MACE-MPA-0 (machine-learned potential) predicts that cubic MoFe₄Au (F4̄3m) (under biaxial strain of -2% in the (001) plane) has a volume of 12.5 Å³/atom.
DD-PBE0 gives trigonal Rb₂NaTa₃O₉ (P3̄m1) a calculated band gap of 3.59 eV.
DFT (PBEsol) gives tetragonal TaAg₈ (I4/mmm) (under biaxial strain of +0.8% in the (001) plane) a lattice constant a of 8.896 Å, a lattice constant c of 3.825 Å, a density of 11.45 g/cm³, a mean distance to the nearest neighbour of 2.823 Å, a shortest distance from Ag to its first shell of neighbours of 2.817 Å and a longest distance from Ag to its first shell of neighbours of 2.991 Å.
DFT (PBEsol) gives rhombohedral Sn₂Cd₂SeTe₃ (R3̄m) (at the lattice parameters of Sn₂Hg₂SeTe₃) a density of states within about 0.2 eV of the Fermi level of 0.174 states/eV per atom.
SevenNet-0 (machine-learned potential) predicts that Mg2AgGaTe3Se (Cm) has a formation energy of -0.65 eV/atom.
r2SCAN meta-GGA predicts that cubic Ba₄Ga₆O₁₂S (I4̄3m) (at the lattice parameters of Sr₄Ga₆O₁₂S) has a median energy of the optical transitions of 9.574 eV.
WC gives tetragonal WCr₂PtC (P4/mmm) a density of states within about 0.4 eV of the Fermi level of 0.876 states/eV per atom and a largest spin moment on one atom of 1.401 μB.
vdW-DF-C09 predicts that monoclinic WCl₃Br (C2/m) has a calculated band gap of 0.00 eV.
PET-OMat-S (machine-learned potential) gives CoAg4Ni3 (Pm) a formation energy of 0.26 eV/atom.
DFT-LDA predicts that trigonal Ca₂Zn₂S₃Se (P3m1) has a volume of 24.4 Å³/atom.
sX-LDA predicts that tetragonal TiVO₄ (I4̄m2) has a net magnetic moment of 0.17 μB/atom.
HSE06 hybrid DFT predicts that AuInSe2 (I-42d) has a volume of 27.7 Å³/atom.
HSE06 hybrid DFT predicts that L12 ScIr3 (Pm-3m) (at 2 GPa) has a volume of 14.8 Å³/atom.
rSCAN predicts that Mn3Ga (P63/mmc) (at 4 GPa) (remark: not the ground state) has a density of states within about 0.2 eV of the Fermi level of 0.864 states/eV per atom, a spin polarisation near the Fermi level of -12.70 % and a largest spin moment on one atom of 1.936 μB. Experiment gives Mn3Ga (I4/mmm) at ambient pressure an ordered moment of 3 μB (powder, for Mn, neutron diffraction).
DFT-LDA gives trigonal PtAuPb₂ (P3̄m1) a density of states within about 0.2 eV of the Fermi level of 0.457 states/eV per atom and a mean Fermi velocity of 8.353 10⁵ m/s.
MACE-MPA-0 (machine-learned potential) gives Mg7Se5Te2 (R3m) a volume of 29.0 Å³/atom.
WC gives orthorhombic Mn₂N (Pnnm) (under biaxial strain of +1% in the (001) plane) a density of states within about 0.2 eV of the Fermi level of 0.634 states/eV per atom, a spin polarisation near the Fermi level of -16.55 % and a largest spin moment on one atom of 2.247 μB. Measurements on unstrained Mn2N (orthorhombic, Pbcn) find an ordered moment of 1.6 μB (for Mn, 120 K).
r2SCAN meta-GGA predicts that Hf3V2C3N2 (I4/mmm) (on the lattice of Hf3Nb2C3N2) has a bulk modulus of 192 GPa.
r2SCAN meta-GGA predicts that V4Mo3Ru2 (P-3m1) (at 2 GPa) has a change in volume of -0.756 %.
DFT (PBEsol) gives rhombohedral In₇Te₁₀ (R32) a mean electron effective mass of 0.12 m_e.
DD-RSH-CAM gives triclinic C₂₀Cl₁₄N₄ (P1̄) (3 GPa) a calculated band gap of 2.98 eV.
r2SCAN meta-GGA predicts that rhombohedral BaTiP₂ (R3̄m) has a density of states within about 0.2 eV of the Fermi level of 0.219 states/eV per atom, a mean Fermi velocity of 4.899 10⁵ m/s, a shear modulus (Hill average) of 41.53 GPa, a Young's modulus (Hill average) of 105.0 GPa, an elastic constant C11 of 117.6 GPa and an elastic constant C12 of 37.90 GPa.
MACE-MPA-0 (machine-learned potential) gives monoclinic MnRuSi₂ (P2₁) a lowest optical phonon at the zone centre (negative if imaginary) of 157.6 cm⁻¹.
DFT (PBEsol) predicts that monoclinic Co₂NiCu₂ (C2/m) (uniaxially strained by -1% along [010]) has a net magnetic moment of 0.73 μB/atom.
DFT (PBEsol) predicts that rhombohedral YPd₄Cu₂Ga (R3̄m) has a formation energy of -0.53 eV/atom.
r2SCAN meta-GGA predicts that rhombohedral In₂CO (R3̄m) (under biaxial strain of +1.6% in the (0001) plane) has a lattice constant a of 3.533 Å, a lattice constant c of 33.67 Å, a density of 7.055 g/cm³, a mean distance to the nearest neighbour of 2.249 Å, a shortest distance from In to its first shell of neighbours of 2.173 Å and a longest distance from In to its first shell of neighbours of 2.521 Å.
rev-vdW-DF2 predicts that orthorhombic CTe₂ (Cmce) has an energy relative to the Pa-3 structure of -18.80 meV/atom.
rev-vdW-DF2 gives rhombohedral Sn₂PSe₂ (R3̄m) (uniaxially strained by +1.6% along [112̄0]) a volume of 24.7 Å³/atom.
PET-OMAD-S (machine-learned potential) gives tetragonal TiPtGe (P4/nmm) (remark: without LO-TO splitting) a highest zone-center phonon frequency of 305 cm-1.
HSE06+D3(BJ) gives trigonal Mo₃S₄Te₂ (P3m1) (remark: doubtful: it includes the strain energy of another functional's geometry) a formation energy of -0.72 eV/atom.
SG4 gives triclinic Li₂Al₂SeS₃ (P1) (ordered P1 structure with 58% unlike-atom pairs) a calculated band gap of 2.00 eV.
SCAN gives tetragonal YGe₃ (I4/mmm) (remark: doubtful: it includes the strain energy of another functional's geometry) a formation energy of -0.45 eV/atom.